Simulation summary

HSE06 hybrid DFT gives CdSnAs2 (P-4m2) a calculated band gap of 0.0 eV. Experimentally, CdSnAs2 (I-42d) has a band gap of 0.22 eV (polycrystal, 98% dense, thermal activation of high-temperature resistivity).

HSE06 hybrid DFT predicts that U2AsN2 (P-3m1) has a calculated band gap of 0.0 eV.

HSE06 hybrid DFT gives K2CuFe(CN)6 (C2/m) a calculated band gap of 3.2 eV.

HSE06 hybrid DFT gives Dy3Si2O6Cl5 (C2/m) (remark: 4f levels left out) a calculated band gap of 6.2 eV.

HSE06 hybrid DFT gives Ni2AsSe3 (P-3m1) a calculated band gap of 0.0 eV.

r2SCAN meta-GGA predicts that ordered Ba0.05Sr0.2Ca0.75 (P4/mmm) has a calculated band gap of 0.0 eV.

r2SCAN meta-GGA gives LiZrPtTl (F-43m) a calculated band gap of 1.1 eV.

r2SCAN meta-GGA predicts that SrCaPtAg (F-43m) has a calculated band gap of 0.0 eV.

HSE06 hybrid DFT gives MgCuSi2P4 (I-4) a calculated band gap of 0.0 eV.

r²SCAN+rVV10 predicts that Ga3Bi2 (R-3c) has a calculated band gap of 0.0 eV.

r2SCAN meta-GGA predicts that Ag2InSn2 (P-1) has a calculated band gap of 0.0 eV.

HSE06 hybrid DFT gives Cd(NH3)2S (C2/c) a calculated band gap of 2.9 eV.

HSE06 hybrid DFT gives NaCr3S5 (C2/m) a calculated band gap of 2.1 eV.

r2SCAN meta-GGA predicts that Y2Ni15Ga2 (R-3m) has a calculated band gap of 0.0 eV.

HSE06 hybrid DFT predicts that RbNa2ScCl6 (C2) has a calculated band gap of 5.8 eV.

HSE06 hybrid DFT gives CaLa2CoO6 (P-1) a calculated band gap of 3.0 eV.

GW (G0W0 from r²SCAN) predicts that BiSe2 (bismuth diselenide) (C2/m) has a calculated band gap of 0.8 eV.

HSE06 hybrid DFT predicts that HgBeSe2 (P-4m2) has a calculated band gap of 1.4 eV.

HSE06 hybrid DFT gives K5NpO5 (C2) a calculated band gap of 2.1 eV.

r2SCAN meta-GGA predicts that Sc3Co2Ge7 (Cmmm) has a calculated band gap of 0.0 eV.

HSE06 hybrid DFT predicts that ZnMoF5 (C2/c) has a calculated band gap of 3.9 eV.

HSE06 hybrid DFT predicts that churchite-(Y) (YPO4·2H2O) has a calculated band gap of 7.8 eV.

r2SCAN meta-GGA gives Sr3Pd2 (P4/mbm) a calculated band gap of 0.0 eV.

HSE06 hybrid DFT predicts that Co3Mn5O16 (Cm) has a calculated band gap of 2.5 eV.

HSE06 hybrid DFT predicts that SrHg2Cl6 (C2/m) has a calculated band gap of 3.4 eV.

HSE06 hybrid DFT predicts that C4H16B5NO11 (P1) has a calculated band gap of 7.3 eV.

HSE06 hybrid DFT predicts that ordered Mg0.2Hg0.8Te (I-4m2) has a calculated band gap of 0.5 eV.

HSE06 hybrid DFT gives AuRhS2 (R-3m) a calculated band gap of 1.6 eV.

HSE06 hybrid DFT predicts that Rb2NaPuO4 (P2/m) has a calculated band gap of 3.1 eV.

HSE06 hybrid DFT predicts that Ni8Rh2Zn (C2/m) has a calculated band gap of 0.0 eV.

r2SCAN meta-GGA predicts that LaPdAu (P-62m) has a calculated band gap of 0.0 eV.

HSE06 hybrid DFT predicts that CsHoW2O8 (P-3m1) (remark: 4f levels left out) has a calculated band gap of 6.2 eV.